DFT results

We ran PET-OMat-S (machine-learned potential) on KNaSrSn in F-43m and found that its energy of formation is -0.27 eV/atom.
We ran r2SCAN+SOC on NbWAl in Imma and found that its density of states within about 0.2 eV of the Fermi level is 0.544 states/eV per atom.
We ran PBEsol on FeSi2 in Fm-3m (+1.2% biaxial strain in the (001) plane) and found that its volume is 12.8 Å³/atom. As measured, unstrained FeSi2 (P4/mmm) has a volume of 12.88 Å³/atom (diffraction).
We ran HSE06 on Cs2HgBr in Cmcm (remark: doubtful) and found that its density of states within about 0.2 eV of the Fermi level is 0.438 states/eV per atom.
We ran PBEsol on Cs2TiBr5I in I4mm (-0.5% biaxial strain in the (110) plane) and found that its volume is 34.6 Å³/atom.
When TaAu5 in P4/mmm is calculated with HSE06, the lowest optical phonon at the zone centre (negative if imaginary) is 44.29 cm⁻¹.
We ran PBEsol on RbLiZnO2 in P3m1 (remark: without LO-TO splitting) and found that its top optical phonon is 549 cm-1.
We ran HSE03 on TiAg3 in P63/mmc (-2% biaxial strain parallel to (0001)) and found that its net moment is 0.49 μB/atom.
We ran PBEsol on ordered AlP0.8Sb0.2 in Imm2 and found that its longitudinal speed of sound in a polycrystal is 6.811 km/s, its transverse speed of sound in a polycrystal is 3.797 km/s and its elastic Debye temperature is 449.6 K.
We ran HSE06 on Mg4ZnCdSe6 in C2/m and found that its energy of formation is -1.11 eV/atom.
We ran HSE12s on InB3N3P in R3m and found that its volume is 9.4 Å³/atom.
When FePt2Ni in P4/mmm is calculated with HSE06, the calculated band gap is 0.00 eV.
We ran r2SCAN+rVV10 on Ba2HfS2Se2 in I4/mmm and found that its calculated band gap is 1.02 eV.
We ran rSCAN on NaIrTe2 in P-3m1 and found that its mean electron mass is 0.26 m_e.
We ran HSE06 on RbCsAg3AuAs2 in Cm (on the lattice of RbCsAg3AuP2) and found that its calculated band gap is 1.53 eV.
When ScHBr2 in P63/mmc is calculated with LDA+U, the volume is 18.1 Å³/atom.